First-principles data

Q: What does PET-OMAD-S (machine-learned potential) give for TaVWN<sub>3</sub> in Amm2 (P = 1.5 GPa)?
A: The volume is 9.7 Å³ per atom.

Task: estimate the SevenNet-l3i5 (machine-learned potential) result for LiGaO2 in P3m1.
Answer: volume 11.1 Å³ per atom
In the lab, LiGaO2 (Pna21) shows a volume of 10.75 Å³/atom (diffraction).

Task: estimate the Tersoff (force field) result for R8 Ge in R-3 (+3% biaxial strain in the (0001) plane).
Answer: volume 22.5 Å³ per atom
As measured, unstrained Ge (Fd-3m) has a volume of 22.64 Å³/atom (298 K, diffraction).

Q: What does PET-OMat-S (machine-learned potential) give for TaMoC<sub>2</sub> in R-3m?
A: The volume is 10.8 Å³ per atom.